Calculations on ordered Hf$_{0.5}$Zr$_{0.5}$Ru (Fm$\bar{3}$m) with r²SCAN yield a compression modulus of 201 GPa.

With r2SCANh, we obtain for YMnW2O8 (P2/c) a theoretical band gap of 0.41 eV.

Calculations on the (0001) surface of Ba5Nb4O15 (P-3m1) (atoms: as cut) with r2SCAN+rVV10 yield an ionisation potential from a semi-local functional of 4.16 eV and a semilocal EA of 0.97 eV.

Calculations on rock salt ZnSe with r²SCAN yield an atomic volume of 18.8 A^3/atom. When ZnSe (F-43m) is measured, the volume is 22.55 Å³/atom (diffraction).